indium aluminum antimonide InAlSb2 [P3m1], -2.25% (0001) biaxial strain
functional: PET-OMat-S (machine-learned potential)
atomic volume: 32 Å³/atom

Ta2Co3Ni intermetallic [R-3m]
functional: hybrid DFT (HSE06)
atomic volume: 12 Å³/atom

Ca6Mg2Cu3Ag intermetallic [I4mm]
functional: DFT (PBEsol)
atomic volume: 25 Å³/atom

BaMg intermetallic [Cmcm]
functional: optB88-vdW
atomic volume: 42 Å³/atom

BaCu2Ni intermetallic [R3m]
functional: PET-OMat-S (machine-learned potential)
atomic volume: 21 Å³/atom

magnesium carbide Mg2C3 [C2/m], +1.2% uniaxial deformation along [001]
functional: DFT (r2SCAN)
atomic volume: 11 Å³/atom

delafossite CuGaO2, +0.8% uniaxial deformation along [0001]
functional: MACE-MPA-0 (machine-learned potential)
atomic volume: 12 Å³/atom
measured: unstrained CuGaO2 (R-3m): volume = 11.32 Å³/atom (diffraction)

FeIr2Rh intermetallic [I-4m2], external pressure of 4 GPa
functional: vdW-DF2
atomic volume: 15 Å³/atom

magnesium mercury oxide Mg3HgO4 [P-6m2]
functional: revPBE0
atomic volume: 13 Å³/atom

Na2TlInBr4 [P2/m], -1.5% uniaxial strain along [100]
functional: N12
atomic volume: 31 Å³/atom

chalcopyrite AgGaSe2 [I-42d]
functional: SCAN
atomic volume: 25 Å³/atom
measured: volume = 24.26 Å³/atom (diffraction)

Rb2PtTe2 [Immm]
functional: DFT (PBEsol)
atomic volume: 34 Å³/atom

MnAu2 intermetallic [I4/mmm]
functional: TM
atomic volume: 16 Å³/atom

LaIr2B2N [I4/mmm], +1.6% uniaxial strain along [001]
functional: r²SCAN+rVV10+SOC
atomic volume: 13 Å³/atom

Zn5SeTe4 [I-4]
functional: DFT (r2SCAN)
atomic volume: 27 Å³/atom

CaBiO3 [R3], at 10 GPa
functional: DFT (PBEsol)
atomic volume: 13 Å³/atom

lutetium thallium selenide LuTlSe2 [R-3m]
functional: optB88-vdW
atomic volume: 28 Å³/atom

Ga3AlN3Sb [P3m1]
functional: DFT-LDA
atomic volume: 15 Å³/atom

titanium tantalum niobium carbide TiTa2NbC4 [Pmm2]
functional: r²SCAN+SOC
atomic volume: 11 Å³/atom

CB4Cl6O [R3m], external pressure of 1.5 GPa
functional: rVV10
atomic volume: 19 Å³/atom
measured: CB4Cl6O (R3m) at ambient pressure: volume = 22.69 Å³/atom (292 K, diffraction)

BaCa3Sn8 intermetallic [R32]
functional: DFT (PBEsol)
atomic volume: 33 Å³/atom

Hf2TiMnAl3 intermetallic [P6mm], +2% uniaxial deformation along [11-20]
functional: optB86b-vdW
atomic volume: 17 Å³/atom

YCuZn5 [P4/mmm]
functional: vdW-DF-C09
atomic volume: 17 Å³/atom

VWRuC [P-6m2]
functional: OFR2
atomic volume: 12 Å³/atom

NaCaAsO4 [I-4]
functional: WC
atomic volume: 18 Å³/atom
measured: NaCaAsO4 (Pnma): volume = 14.32 Å³/atom (173 K, diffraction)

Ta3Pd intermetallic [Pm-3n]
functional: DFT (PBEsol)
atomic volume: 17 Å³/atom

ScPdCuZn intermetallic [F-43m]
functional: hybrid DFT (HSE06)
atomic volume: 16 Å³/atom

Pb5SSe2Te2 [R3m]
functional: DFT (r2SCAN)
atomic volume: 31 Å³/atom

cubic RbMgCl3, +0.5% (110) biaxial strain
functional: hybrid DFT (HSE06)
atomic volume: 26 Å³/atom
measured: unstrained RbMgCl3 (P63/mmc): volume = 25.54 Å³/atom (diffraction)

gold chromium oxide Au2CrO2 [P-3m1], +1% (0001) biaxial strain
functional: r²SCAN+rVV10
atomic volume: 13 Å³/atom

lithium cadmium zinc phosphide Li2CdZnP2 [R3m]
functional: DFT (r2SCAN)
atomic volume: 17 Å³/atom

PbMg3SeTe3 [Pmm2]
functional: DFT (PBEsol)
remark: doubtful: two programs disagree under PBEsol
atomic volume: 34 Å³/atom